Mg4Zn3 in P63/m by HSE06 => calculated VBM–CBM gap 0.00 eV
Ag2Ga2SSe3 in C2, (100) surface, 10.9 Å film by HISS => calculated VBM–CBM gap 2.71 eV
orthorhombic Hf6Re2WPt3 in #65 by r2SCAN => calculated VBM–CBM gap 0.00 eV
(11-20) rhombohedral InSnSb surface in #160, 6.3 Å slab by r²SCAN+SOC => calculated VBM–CBM gap 0.00 eV
Mg3WO6 in P21/c, (001) surface, 11.3 Å film by N12-SX => calculated VBM–CBM gap 4.79 eV
In2Po5 in C2/m, sheet, 1 layer by HSE06+D3 => calculated VBM–CBM gap 1.49 eV
tetragonal Na2MgSnSe4 in #82 by mTASK => calculated VBM–CBM gap 3.33 eV
rhombohedral ZnTe (zinc telluride) in #166, nanosheet, 2 layers thick by mTASK => calculated VBM–CBM gap 1.89 eV [measured: bulk ZnTe (phase not stated): band gap 2.26 eV (300 K, direct; zincblende and wurtzite not distinguished)]
tetragonal ordered Sn0.8Ge0.2Te in #79 by HSEsol => calculated VBM–CBM gap 0.68 eV
IrCo2NiGa4 in R-3m by HSEsol => calculated VBM–CBM gap 0.00 eV
orthorhombic HfTa2C2 in #71 by HSE06 => calculated VBM–CBM gap 0.00 eV
monoclinic Ca2ScIn3O8 in #8 by HSE06 => calculated VBM–CBM gap 3.98 eV
half-Heusler ErPtSb by HSE06 (remark: doubtful) => calculated VBM–CBM gap 0.61 eV
orthorhombic Ag2ZnSiSe2Te2 in #42 by HSE06 => calculated VBM–CBM gap 0.74 eV
monoclinic NbWTe4 in #8, nanosheet, 1-layer slab by vdW-DF2 => calculated VBM–CBM gap 0.00 eV
HfPtNiIn, (110) film, about 9 Å thick, with Sn for the outermost In by HSE06 => calculated VBM–CBM gap 0.00 eV
CaYPt2 in Fm-3m, (110) surface, 7.3 Å film by r2SCAN => calculated VBM–CBM gap 0.00 eV
(100) NiAs-type IrSn surface, 10.0 Å slab by PBEsol => calculated VBM–CBM gap 0.00 eV
tetragonal Hf2ZrNi4As4 in #121 by B1WC => calculated VBM–CBM gap 1.04 eV
alpha-CuAlBr4 in P-42c, (101) surface, 15.0 Å film by HSE12 => calculated VBM–CBM gap 4.57 eV [measured: bulk CuAlBr4 (P-42c): optical gap 4.39 eV (powder, diffuse reflectance onset)]
orthorhombic MgZr3Ir2NiAl2 in #38 by HSE06 => calculated VBM–CBM gap 0.00 eV
(110) cubic Na2LiRhH6 surface in #225, 7.6 Å slab by HSEsol => calculated VBM–CBM gap 3.77 eV
(110) monoclinic Nb2W6Mo3 surface in #12, 4.4 Å slab by PBEsol => calculated VBM–CBM gap 0.00 eV
(001) monoclinic NaSnF2Cl surface in #11, 7.7 Å slab by r2SCAN => calculated VBM–CBM gap 3.98 eV
Cu2SnS3 (dicopper tin trisulfide), (010) surface slab, thickness t ≈ 11 Å (ordered-cell indices), O substitution at the outermost S sites by PBEsol => calculated VBM–CBM gap 0.00 eV
Mn2CoZn, (110) surface slab, ~8 Å thick, outermost Zn replaced by Ge by HSE06 => calculated VBM–CBM gap 0.00 eV
SrScHfPt2, (100) surface slab, slab thickness of about 9 Å by r2SCAN => calculated VBM–CBM gap 0.00 eV
LiCu2Si in Fm-3m, (110) surface, 6.0 Å film by HSE06 => calculated VBM–CBM gap 0.00 eV
(0001) hexagonal CrRh2 surface in #194, 12.7 Å slab by PBEsol => calculated VBM–CBM gap 0.00 eV
orthorhombic RbNaCuAs in #40 by DD-r²SCANH => calculated VBM–CBM gap 1.66 eV
monoclinic Ta3Nb2Te4 in #8 by HSE12s => calculated VBM–CBM gap 0.00 eV
(101) tetragonal Ca2Rh surface in #140, 4.6 Å slab by PBEsol => calculated VBM–CBM gap 0.00 eV